Computed values

At the GGA-PBEsol level, TbAgS2 in No. 166 shows a volume of 20 Å³/atom.

Experiment gives HgF2 (Fm-3m) a volume of 14.17 Å³/atom (diffraction). At the PBEsol+U level, HgF2 in P42/mnm shows a volume of 17 Å³/atom.

At the r²SCAN level, ordered Mg0.25Cd0.75Se in No. 115 shows a volume of 28 Å³/atom.

At the GGA-PBEsol level, LaRhSi2 in No. 63 shows a volume of 19 Å³/atom.

At the HSE06 level, Sb2B2P3As in P3m1 shows a volume of 18 Å³/atom.

At the SevenNet-0 (machine-learned potential) level, MnCo3Pt2Ni2 in No. 115 (at 12 GPa) shows a volume of 12 Å³/atom.

According to r²SCAN, RuPt3 in No. 129 (at 10 GPa) has a volume of 14 Å³/atom.

At the r²SCAN level, Ti2Nb2WRu3 in No. 99 shows a volume of 15 Å³/atom.

According to SevenNet-l3i5 (machine-learned potential), AgCu4Sn in No. 216 has a volume of 15 Å³/atom.

Measurements on TaN (P63/mmc) at ambient pressure find a volume of 9.89 Å³/atom (diffraction). At the PET-OMat-S (machine-learned potential) level, TaN in P63/mmc (at 1.5 GPa) shows a volume of 11 Å³/atom.

According to MACE-MPA-0 (machine-learned potential), Mg2La3LuO8 in Amm2 has a volume of 13 Å³/atom.

At the r²SCAN level, ZnCu2Al2S6 in No. 1 shows a volume of 20 Å³/atom.

According to GGA-PBEsol, CuC2N3 in No. 62 has a volume of 13 Å³/atom.

As measured, ZnS (4-layer polytype, P63mc) has a volume of 19.81 Å³/atom (diffraction). At the CHGNet 0.3.0 (machine-learned potential) level, rock-salt ZnS in Fm-3m (started as R-3m) shows a volume of 17 Å³/atom.

At the HSE06 level, NbSTe in No. 216 shows a volume of 25 Å³/atom.

At the SevenNet-l3i5+D3(BJ) (machine-learned potential) level, C8H20AsLiO4 in No. 15 (at 6 GPa) shows a volume of 7 Å³/atom.